Computed values

Task: estimate the DFT-HSE06 result for SrCrF4 (I4/mcm) (remark: the magnetic order is undecided).
Answer: largest atomic magnetic moment 3.08 μB, μ_0M_s 0.52 T and energy of the lowest non-ferromagnetic order relative to the ferromagnetic state 0.0 meV per magnetic atom

Task: estimate the DFT-r2SCAN result for CuF5Rb2 (No. 62).
Answer: largest atomic magnetic moment 1.15 μB, μ_0M_s 0.00 T and energy of the lowest non-ferromagnetic order relative to the ferromagnetic state -92 meV per magnetic atom

Q: What does r2SCAN+U give for alpha-Fe2O3 (No. 167)?
A: The largest atomic magnetic moment is 3.89 μB, the μ_0M_s is 0.00 T and the energy of the lowest non-ferromagnetic order relative to the ferromagnetic state is -254 meV per magnetic atom.
Experimentally, Fe2O3 (R-3c) has an ordered moment of 4.9 μB (α, for Fe, 4.2 K) and a saturation magnetisation of 0.00314 T (hematite (α), approximate, weak ferromagnetism).

Task: estimate the r2SCAN+rVV10 result for Ba3Hg2O (No. 63).
Answer: largest atomic magnetic moment 0.13 μB, μ_0M_s 0.00 T, Fermi-level spin polarization magnitude 0.00 % and energy of the lowest non-ferromagnetic order relative to the ferromagnetic state -9 meV per magnetic atom

Task: estimate the DFT-r2SCAN result for Tc2Co3Al (Cmmm).
Answer: largest atomic magnetic moment 1.81 μB, μ_0M_s 1.13 T, Fermi-level spin polarization magnitude 19 % and energy of the lowest non-ferromagnetic order relative to the ferromagnetic state 31 meV per magnetic atom

Task: estimate the DFT-r2SCAN result for Al4Co5Si (No. 123) (remark: the magnetic order is undecided).
Answer: largest atomic magnetic moment 0.73 μB, μ_0M_s 0.18 T, Fermi-level spin polarization magnitude 60 % and energy of the lowest non-ferromagnetic order relative to the ferromagnetic state 1 meV per magnetic atom

Task: estimate the r2SCANh result for Ni6Y3Zn5 (No. 71).
Answer: largest atomic magnetic moment 0.27 μB and μ_0M_s 0.03 T

Task: estimate the DFT-r2SCAN result for Sr8Mn3N8 (C2/m).
Answer: largest atomic magnetic moment 3.16 μB, μ_0M_s 0.03 T, Fermi-level spin polarization magnitude 91 % and energy of the lowest non-ferromagnetic order relative to the ferromagnetic state -13 meV per magnetic atom

Task: estimate the DFT-r2SCAN result for GdRh3B (Pm-3m).
Answer: largest atomic magnetic moment 7.06 μB, μ_0M_s 1.00 T, Fermi-level spin polarization magnitude 17 % and energy of the lowest non-ferromagnetic order relative to the ferromagnetic state 14 meV per magnetic atom
Measurements on GdRh3B (Pm-3m) find a saturation moment per atom of 1.374 μB (cubic perovskite, ceramic, 2 K, isothermal magnetisation).

Q: What does DFT-r2SCAN give for LiNb2O4 (Pnnm) (remark: the magnetic order is undecided)?
A: The largest atomic magnetic moment is 0.04 μB, the μ_0M_s is 0.03 T and the Fermi-level spin polarization magnitude is 45 %.

Q: What does DFT-r2SCAN give for Co3GaMn2 (No. 65)?
A: The largest atomic magnetic moment is 3.03 μB, the μ_0M_s is 1.42 T, the Fermi-level spin polarization magnitude is 23 % and the energy of the lowest non-ferromagnetic order relative to the ferromagnetic state is 43 meV per magnetic atom.

Q: What does r2SCAN+U give for BiMnO5V (No. 2)?
A: The largest atomic magnetic moment is 4.16 μB, the μ_0M_s is 0.00 T and the energy of the lowest non-ferromagnetic order relative to the ferromagnetic state is -1 meV per magnetic atom.

Task: estimate the r2SCAN+U result for Ba8Ca7F56Mo8Sr (No. 1) (remark: the magnetic order is undecided).
Answer: largest atomic magnetic moment 1.74 μB, μ_0M_s 0.23 T and energy of the lowest non-ferromagnetic order relative to the ferromagnetic state 0.0 meV per magnetic atom

Q: What does DFT-r2SCAN give for CoGeSm (No. 62) (remark: 4f moments left out)?
A: The largest atomic magnetic moment is 1.46 μB, the μ_0M_s is 0.00 T, the Fermi-level spin polarization magnitude is 0.00 % and the energy of the lowest non-ferromagnetic order relative to the ferromagnetic state is -67 meV per magnetic atom.

Task: estimate the DFT-r2SCAN result for GdPZr (No. 139).
Answer: largest atomic magnetic moment 7.28 μB, μ_0M_s 0.00 T, Fermi-level spin polarization magnitude 0.00 % and energy of the lowest non-ferromagnetic order relative to the ferromagnetic state -15 meV per magnetic atom

Task: estimate the DFT-r2SCAN result for AlCo6Ge (No. 123).
Answer: largest atomic magnetic moment 1.98 μB, μ_0M_s 1.18 T, Fermi-level spin polarization magnitude 15 % and energy of the lowest non-ferromagnetic order relative to the ferromagnetic state 150 meV per magnetic atom

Q: What does DFT-r2SCAN give for Fe2Ge2Y (No. 139)?
A: The largest atomic magnetic moment is 2.76 μB, the μ_0M_s is 0.74 T, the Fermi-level spin polarization magnitude is 4 % and the energy of the lowest non-ferromagnetic order relative to the ferromagnetic state is 32 meV per magnetic atom.

Task: estimate the DFT-r2SCAN result for As2CeCu2Li (No. 164) (remark: the magnetic order is undecided).
Answer: largest atomic magnetic moment 0.97 μB, μ_0M_s 0.11 T, Fermi-level spin polarization magnitude 63 % and energy of the lowest non-ferromagnetic order relative to the ferromagnetic state 4 meV per magnetic atom

Task: estimate the r2SCAN+rVV10 result for As8In7RhS32 (No. 82) (remark: the magnetic order is undecided).
Answer: largest atomic magnetic moment 0.87 μB, μ_0M_s 0.02 T and energy of the lowest non-ferromagnetic order relative to the ferromagnetic state 0.0 meV per magnetic atom

Task: estimate the DFT-r2SCAN result for Y4ZnN3 (P63/mmc) (remark: the magnetic order is undecided).
Answer: largest atomic magnetic moment 0.11 μB, μ_0M_s 0.06 T and Fermi-level spin polarization magnitude 28 %

Task: estimate the DFT-r2SCAN result for FePd2Se2 (No. 72).
Answer: largest atomic magnetic moment 2.75 μB, μ_0M_s 0.00 T, Fermi-level spin polarization magnitude 0.00 % and energy of the lowest non-ferromagnetic order relative to the ferromagnetic state -85 meV per magnetic atom

Q: What does r2SCAN+rVV10 give for Y3U2O10 (C2/m) (remark: the magnetic order is undecided)?
A: The largest atomic magnetic moment is 0.49 μB, the μ_0M_s is 0.06 T and the energy of the lowest non-ferromagnetic order relative to the ferromagnetic state is 0.0 meV per magnetic atom.

Q: What does DFT-r2SCAN give for perovskite FeO3Yb (remark: the magnetic order is undecided)?
A: The largest atomic magnetic moment is 3.76 μB, the μ_0M_s is 0.00 T and the energy of the lowest non-ferromagnetic order relative to the ferromagnetic state is -105 meV per magnetic atom.
In experiments on FeO3Yb (Pnma), the saturation magnetisation is 0.0143 T (orthoferrite, weak net moment).

Q: What does r2SCAN+U give for Li2MnNi3O6 (No. 5)?
A: The largest atomic magnetic moment is 2.73 μB, the μ_0M_s is 0.11 T and the energy of the lowest non-ferromagnetic order relative to the ferromagnetic state is -43 meV per magnetic atom.

Task: estimate the DFT-r2SCAN result for orthorhombic MnCoSi (Pnma).
Answer: largest atomic magnetic moment 3.37 μB, μ_0M_s 1.28 T, Fermi-level spin polarization magnitude 10 % and energy of the lowest non-ferromagnetic order relative to the ferromagnetic state 77 meV per magnetic atom
Measurements on MnCoSi (Pnma) find an ordered moment of 2.2 μB (for Mn, roughly, in the non-collinear state).

Q: What does DFT-r2SCAN give for Ca3IrO6 (No. 148)?
A: The largest atomic magnetic moment is 1.21 μB, the μ_0M_s is 0.00 T and the energy of the lowest non-ferromagnetic order relative to the ferromagnetic state is -23 meV per magnetic atom.

Q: What does r2SCAN+U give for Li2O29V12 (No. 12) (remark: the magnetic order is undecided)?
A: The largest atomic magnetic moment is 0.59 μB, the μ_0M_s is 0.09 T, the Fermi-level spin polarization magnitude is 97 % and the energy of the lowest non-ferromagnetic order relative to the ferromagnetic state is 6 meV per magnetic atom.

Q: What does DFT-r2SCAN give for Ti2PdCu2 (Immm)?
A: The largest atomic magnetic moment is 0.50 μB, the μ_0M_s is 0.00 T, the Fermi-level spin polarization magnitude is 0.00 % and the energy of the lowest non-ferromagnetic order relative to the ferromagnetic state is -5 meV per magnetic atom.

Q: What does r2SCAN+rVV10 give for Te2Tl2Y5 (No. 64)?
A: The largest atomic magnetic moment is 0.32 μB, the μ_0M_s is 0.14 T, the Fermi-level spin polarization magnitude is 93 % and the energy of the lowest non-ferromagnetic order relative to the ferromagnetic state is 17 meV per magnetic atom.

Task: estimate the r2SCAN+U result for CoIn11O48W12 (No. 65) (remark: the magnetic order is undecided).
Answer: largest atomic magnetic moment 2.60 μB, μ_0M_s 0.19 T, Fermi-level spin polarization magnitude 100 % and energy of the lowest non-ferromagnetic order relative to the ferromagnetic state 1 meV per magnetic atom

Task: estimate the DFT-r2SCAN result for Pd2PtSc8 (No. 12) (remark: the magnetic order is undecided).
Answer: largest atomic magnetic moment 0.17 μB, μ_0M_s 0.04 T, Fermi-level spin polarization magnitude 9 % and energy of the lowest non-ferromagnetic order relative to the ferromagnetic state 1 meV per magnetic atom

Task: estimate the DFT-r2SCAN result for rhombohedral Cr2Se3.
Answer: largest atomic magnetic moment 3.03 μB, μ_0M_s 0.68 T, Fermi-level spin polarization magnitude 100 % and energy of the lowest non-ferromagnetic order relative to the ferromagnetic state 15 meV per magnetic atom
When it is measured, the ordered moment is 2.6 μB (for Cr, 6.5 K, quoted from the magnetic structure study of Adachi et al.).